Computed values

| formula | symmetry | system | functional | remark | result | experiment |
|---|---|---|---|---|---|---|
| GePt₂Si | Pmc2₁ | strained +2.25% in shear between [001] and [100] | PBE | - | density of states within about 0.2 eV of the Fermi energy 0.232 states/eV per atom | - |
| cubic perovskite O₃SrTi | - | uniaxial strain ε = +2% along [001] | vdW-DF | - | volume per atom 12.7 Å3/atom | unstrained O3SrTi (Pm-3m): volume 11.91 Å³/atom (diffraction) |
| CuNiPt | P3m1 | - | revPBE | - | density of states within about 0.2 eV of the Fermi energy 1.159 states/eV per atom; average band velocity magnitude at EF 3.195 10⁵ m/s; spin polarization around the Fermi energy -62.92 %; highest spin moment of any atom 0.553 μ_B | - |
| Al₃AsP₂ | P3m1 | - | r²SCAN+D3(BJ)-ATM | without LO-TO splitting | top zone-centre optical mode 449 cm⁻¹ | - |